Calculated properties

hexagonal BN (P6̄m2, #187), biaxially strained by +2% in the (0001) plane, cell otherwise fixed by r2SCAN+rVV10 (remark: without LO-TO splitting) → highest-frequency Γ mode without LO–TO splitting 1259 1/cm; vs measured: unstrained BN (hexagonal, AA' stacking, P63/mmc): highest zone-centre phonon = 1367 cm⁻¹ (infrared spectroscopy)
monoclinic InSe, uniaxial strain ∥ [010]: +1.5% by PBE+D3(BJ) (remark: without LO-TO splitting) → highest-frequency Γ mode without LO–TO splitting 211 1/cm; vs measured: unstrained InSe (γ (3R), R3m): highest zone-centre phonon = 225 cm⁻¹ (single crystal, A1 nonpolar mode, Raman scattering)
orthorhombic NiCdZnO₃ (Imm2, #44) by MACE-MPA-0 (machine-learned potential) (remark: without LO-TO splitting) → highest-frequency Γ mode without LO–TO splitting 487 1/cm
Co2GeSi (P21), +2.4% uniaxial strain along [001] by DFT-PBEsol (remark: without LO-TO splitting) → highest-frequency Γ mode without LO–TO splitting 416 1/cm
cubic BaCaTi₂O₆ (Fm3̄m, #225) by DFT (LDA) (remark: without LO-TO splitting) → highest-frequency Γ mode without LO–TO splitting 828 1/cm
monoclinic SbGaAs₂ (Cm, #8) by MACE-MPA-0 (machine-learned potential) (remark: without LO-TO splitting) → highest-frequency Γ mode without LO–TO splitting 240 1/cm
orthorhombic W₂C, uniaxially strained by +1.6% along [001], zero transverse strain by DFT-PBEsol (remark: without LO-TO splitting) → highest-frequency Γ mode without LO–TO splitting 726 1/cm
SiGe2C (P-4m2), +1% uniaxial strain along [100] by GFN1-xTB (tight binding) (remark: without LO-TO splitting) → highest-frequency Γ mode without LO–TO splitting 453 1/cm
tetragonal LaC₂ by WC (remark: without LO-TO splitting) → highest-frequency Γ mode without LO–TO splitting 1638 1/cm
trigonal NaLi₅As₂ (P3m1, #156) by DFT (LDA) (remark: without LO-TO splitting) → highest-frequency Γ mode without LO–TO splitting 451 1/cm
t-Se by SCAN (remark: without LO-TO splitting) → highest-frequency Γ mode without LO–TO splitting 239 1/cm; vs measured: highest zone-centre phonon = 237 cm⁻¹ (trigonal, A1 Raman)
WC-type TaN, +1.5% equibiaxial strain in (0001) by SevenNet-0 (machine-learned potential) (remark: without LO-TO splitting) → highest-frequency Γ mode without LO–TO splitting 512 1/cm
trigonal B₂AsSb (P3m1, #156), biaxially strained by -2.4% in the (0001) plane, cell otherwise fixed by DFT-PBE (remark: without LO-TO splitting) → highest-frequency Γ mode without LO–TO splitting 679 1/cm
hexagonal Ni₃Fe₃Sn₂ (P6̄m2, #187) by MACE-MPA-0 (machine-learned potential) (remark: without LO-TO splitting) → highest-frequency Γ mode without LO–TO splitting 219 1/cm
wurtzite InSb (P63mc) by DFT (LDA) (remark: without LO-TO splitting) → highest-frequency Γ mode without LO–TO splitting 182 1/cm; vs measured: InSb (zincblende, F-43m): highest zone-centre phonon = 179.6 cm⁻¹ (300 K, polarized micro-Raman)
TiNiSi (F-43m) by DFT-PBEsol (remark: without LO-TO splitting) → highest-frequency Γ mode without LO–TO splitting 343 1/cm